Calculated properties

Calculations on the ZrSc₂O(101̄0) surface [P6₃/mmc] (10.9 Å thick layer) with r²SCAN+D3(BJ) yield a density of states N(E) averaged over approximately E_F ± 0.2 eV of 0.968 states/eV per atom. With HSE12s, we obtain for CuPd₃Pt₂ [P4/mmm] a density of states N(E) averaged over approximately E_F ± 0.2 eV of 0.872 states/eV per atom. Calculations on the GaNi₄Ta(010) surface [C2/m] (15.5 Å thick layer) with r²SCAN+rVV10 yield a density of states N(E) averaged over approximately E_F ± 0.2 eV of 0.634 states/eV per atom. Calculations on the Co₂TiP₂(112̄0) surface [P3̄m1] (5.4 Å thick layer) with DFT (LDA) yield a density of states N(E) averaged over approximately E_F ± 0.2 eV of 1.073 states/eV per atom. With DFT (r2SCAN), we obtain for the (11-20) surface of Zr4CSb2As [P-3m1] (3.6 Å film) (remark: doubtful) a density of states N(E) averaged over approximately E_F ± 0.2 eV of 0.431 states/eV per atom. Calculations on the (100) surface of MgTi2Ir2 [P4/mbm] (11.1 Å film) with hybrid DFT (HSE06) yield a density of states N(E) averaged over approximately E_F ± 0.2 eV of 0.375 states/eV per atom. With DFT-PBEsol, we obtain for a (10-10) film of In₂La₃Ge (roughly 9 angstroms thick, using the ordered phase's crystallographic axes) a density of states N(E) averaged over approximately E_F ± 0.2 eV of 1.026 states/eV per atom. With hybrid DFT (HSE06), we obtain for the CuAu₃Mg₄(112̄0) surface [R3̄m] (9.1 Å thick layer) a density of states N(E) averaged over approximately E_F ± 0.2 eV of 0.310 states/eV per atom. With r²SCAN+rVV10, we obtain for the Zr₃O(101̄0) surface [R3̄c] (8.1 Å thick layer) a density of states N(E) averaged over approximately E_F ± 0.2 eV of 0.631 states/eV per atom. With BEEF-vdW, we obtain for ZnTi₂Ge₃ [Amm2] a density of states N(E) averaged over approximately E_F ± 0.2 eV of 0.522 states/eV per atom. Calculations on the AlPd₃(101) surface [I4/mcm] (8.9 Å thick layer) with r²SCAN+SOC yield a density of states N(E) averaged over approximately E_F ± 0.2 eV of 0.388 states/eV per atom. Calculations on the Heusler AlPd₂Ti(110) surface [Fm3̄m] (15.3 Å thick layer) with DFT-PBEsol yield a density of states N(E) averaged over approximately E_F ± 0.2 eV of 0.749 states/eV per atom. Calculations on the CuTiSb(001) surface [I4/mmm] (6.7 Å thick layer) with vdW-DF2 yield a density of states N(E) averaged over approximately E_F ± 0.2 eV of 1.019 states/eV per atom. With DFT-PBEsol, we obtain for the MoV₁₀(100) surface [C2/m] (10.6 Å thick layer) a density of states N(E) averaged over approximately E_F ± 0.2 eV of 1.387 states/eV per atom. With vdW-DF-cx, we obtain for the (0001) surface of Ti4Co3 [P63/m] (6.3 Å film) a density of states N(E) averaged over approximately E_F ± 0.2 eV of 1.258 states/eV per atom. Calculations on the (101) surface of Ti4MnBi2 [I4/mcm] (8.9 Å film) with DFT-PBEsol yield a density of states N(E) averaged over approximately E_F ± 0.2 eV of 1.071 states/eV per atom and a largest atomic spin magnetic moment of 0.000 μ_B. Calculations on the NiNb₂(100) surface [I4/mcm] (12.3 Å thick layer) with DFT (r2SCAN) yield a density of states N(E) averaged over approximately E_F ± 0.2 eV of 1.101 states/eV per atom. Calculations on the Cu₄ScLa(101̄0) surface [P6/mmm] (11.0 Å thick layer) with HISS yield a density of states N(E) averaged over approximately E_F ± 0.2 eV of 0.535 states/eV per atom. Calculations on Fe₂B [I4/mcm] with hybrid DFT (HSE06) yield a density of states N(E) averaged over approximately E_F ± 0.2 eV of 0.215 states/eV per atom, an electron spin polarization in an energy window around E_F of -15.36 % and a largest atomic spin magnetic moment of 2.706 μ_B. When it is measured, the ordered moment is 1.9 μB (tetragonal CuAl2-type, for Fe). With vdW-DF2, we obtain for the FeMn₂Hf₃(101) surface [P4/mmm] (11.8 Å thick layer) a density of states N(E) averaged over approximately E_F ± 0.2 eV of 0.840 states/eV per atom, an electron spin polarization in an energy window around E_F of -2.66 % and a largest atomic spin magnetic moment of 3.564 μ_B. With r²SCAN+SOC, we obtain for the (110) surface of WIr2Ga [P4/mmm] (8.0 Å film) a density of states N(E) averaged over approximately E_F ± 0.2 eV of 0.612 states/eV per atom. Calculations on a (100) film of BaNi2Si (about 10 Å thick, with La for the outermost Ba) with hybrid DFT (HSE06) yield a density of states N(E) averaged over approximately E_F ± 0.2 eV of 0.516 states/eV per atom. With DFT (r2SCAN), we obtain for the (100) surface of CaRuGa2 [Pnma] (11.0 Å film) a density of states N(E) averaged over approximately E_F ± 0.2 eV of 0.469 states/eV per atom. Calculations on the Cr₄Mo(100) surface [I4/m] (9.7 Å thick layer) with BEEF-vdW yield a density of states N(E) averaged over approximately E_F ± 0.2 eV of 1.000 states/eV per atom. Calculations on the (001) surface of NbRh8 [I4/mmm] (3.8 Å film) with r²SCAN+rVV10 yield a density of states N(E) averaged over approximately E_F ± 0.2 eV of 1.877 states/eV per atom. With DFT-PBEsol, we obtain for a (11-20) film of Zn₂LaSrSi₂ (about 8 Å thick, orientation given in the ordered crystal's axes, with gadolinium in place of the outermost lanthanum) a density of states N(E) averaged over approximately E_F ± 0.2 eV of 0.544 states/eV per atom, an electron spin polarization in an energy window around E_F of -1.26 % and a largest atomic spin magnetic moment of 6.946 μ_B. Calculations on the GaNiV(112̄0) surface [P6₃/mmc] (8.2 Å thick layer) with hybrid DFT (HSE06) yield a density of states N(E) averaged over approximately E_F ± 0.2 eV of 0.409 states/eV per atom. With DFT (r2SCAN), we obtain for the MnAgSe₂(112̄0) surface [P3̄m1] (3.8 Å thick layer) (remark: doubtful) a density of states N(E) averaged over approximately E_F ± 0.2 eV of 0.661 states/eV per atom. With DFT-PBEsol, we obtain for the MnCa₂N₃(001) surface [P1̄] (11.5 Å thick layer) a density of states N(E) averaged over approximately E_F ± 0.2 eV of 0.372 states/eV per atom, an electron spin polarization in an energy window around E_F of 30.81 % and a largest atomic spin magnetic moment of 0.721 μ_B. Calculations on the NiMn₃(101̄0) surface [P6₃/mmc] (8.5 Å thick layer) with DFT-PBEsol yield a density of states N(E) averaged over approximately E_F ± 0.2 eV of 0.956 states/eV per atom. Calculations on Al₃CuNi₂ [P4/mmm] with DFT (LDA) yield a density of states N(E) averaged over approximately E_F ± 0.2 eV of 0.316 states/eV per atom. With DFT-PBEsol, we obtain for PdK₄As₂ [R3̄m] a density of states N(E) averaged over approximately E_F ± 0.2 eV of 0.796 states/eV per atom.